DFT results

formula & symmetry & theory & result & experiment \\
\hline
Cr2MnFe & P4/mmm & PET-OMat-S (machine-learned potential) & G_VRH 75.66 GPa; Young's modulus (Voigt–Reuss–Hill average) 195.8 GPa; second-order elastic constant C11 240.6 GPa; second-order elastic constant C12 121.6 GPa; second-order elastic constant C13 126.5 GPa; second-order elastic constant C33 201.1 GPa & - \\
As2CdPb & Aem2 & PET-OMAD-S (machine-learned potential) & G_VRH 16.70 GPa; Young's modulus (Voigt–Reuss–Hill average) 44.58 GPa; Poisson's ratio (Hill) 0.335; longitudinal sound speed in the polycrystalline material 3.192 km s⁻¹; S-wave velocity of the polycrystalline material 1.591 km s⁻¹; θD^el 171.9 K & - \\
GaB6As5Sb2 & R3m & PET-MAD-S 1.6 (machine-learned potential) & G_VRH 85.58 GPa; Young's modulus (Voigt–Reuss–Hill average) 204.0 GPa; second-order elastic constant C11 231.9 GPa; second-order elastic constant C12 49.13 GPa; second-order elastic constant C13 41.21 GPa; second-order elastic constant C33 268.4 GPa & - \\
carbon (C) & Fd-3m & GFN1-xTB (tight binding) & G_VRH 508.3 GPa; Young's modulus (Voigt–Reuss–Hill average) 1156 GPa; total-energy difference E − E_P63/mmc -212.2 meV/atom; Poisson's ratio (Hill) 0.137; empirically estimated Vickers hardness 76.75 GPa & shear modulus = 535.7 GPa (diamond), Young's modulus = 1141 GPa (diamond), Poisson's ratio = 0.07 (diamond, indenter), Knoop hardness = 8000 kgf/mm² (diamond, natural) \\
CoLa2NbS6 & P4/mmm & MACE-MPA-0 (machine-learned potential) & G_VRH 24.06 GPa; Young's modulus (Voigt–Reuss–Hill average) 65.99 GPa; second-order elastic constant C11 124.9 GPa; second-order elastic constant C12 75.69 GPa; second-order elastic constant C13 55.76 GPa; second-order elastic constant C33 144.9 GPa & - \\
ClCsFRb & P4mm & DFT (PBE) & G_VRH 5.75 GPa; Young's modulus (Voigt–Reuss–Hill average) 15.10 GPa; second-order elastic constant C11 25.93 GPa; second-order elastic constant C12 12.07 GPa; second-order elastic constant C13 8.54 GPa & - \\
InGa2As3 & Imm2 & GFN1-xTB (tight binding) & G_VRH 24.58 GPa; Young's modulus (Voigt–Reuss–Hill average) 64.94 GPa; Poisson's ratio (Hill) 0.321; empirically estimated Vickers hardness 3.712 GPa; longitudinal sound speed in the polycrystalline material 4.142 km s⁻¹; S-wave velocity of the polycrystalline material 2.127 km s⁻¹ & - \\
platinum (Pt) & - & EAM (force field) & G_VRH 62.12 GPa; Young's modulus (Voigt–Reuss–Hill average) 173.6 GPa; second-order elastic constant C11 341.8 GPa; second-order elastic constant C12 250.0 GPa; second-order elastic constant C44 76.08 GPa; Poisson's ratio (Hill) 0.397 & shear modulus = 62 GPa, Young's modulus = 170 GPa (polycrystal, wire), C11 = 358 GPa (extrapolated to 0 K), C12 = 250.7 GPa (cubic, single crystal), C44 = 76.5 GPa (single crystal, 300 K), Poisson's ratio = 0.39 (298 K) \\
SiGe9 & Imm2 & GFN1-xTB (tight binding) & G_VRH 34.93 GPa; Young's modulus (Voigt–Reuss–Hill average) 89.71 GPa; Poisson's ratio (Hill) 0.284; empirically estimated Vickers hardness 5.274 GPa; longitudinal sound speed in the polycrystalline material 4.968 km s⁻¹; S-wave velocity of the polycrystalline material 2.728 km s⁻¹ & - \\
CdMg2S5Zn2 & R3m & MACE-MPA-0 (machine-learned potential) & G_VRH 21.62 GPa; Young's modulus (Voigt–Reuss–Hill average) 57.78 GPa; second-order elastic constant C11 94.15 GPa; second-order elastic constant C12 43.07 GPa; second-order elastic constant C13 37.30 GPa; second-order elastic constant C33 106.7 GPa & - \\
CN4Nb3V2 & Immm & PET-OMAD-S (machine-learned potential) & G_VRH 135.4 GPa; Young's modulus (Voigt–Reuss–Hill average) 350.9 GPa; Poisson's ratio (Hill) 0.296; longitudinal sound speed in the polycrystalline material 7.856 km s⁻¹; S-wave velocity of the polycrystalline material 4.229 km s⁻¹; θD^el 655.9 K & - \\
AlMo2 & Fm-3m & EAM (force field) & G_VRH 30.98 GPa; Young's modulus (Voigt–Reuss–Hill average) 86.91 GPa; second-order elastic constant C11 204.3 GPa; second-order elastic constant C12 121.3 GPa; second-order elastic constant C44 25.44 GPa; Poisson's ratio (Hill) 0.403 & - \\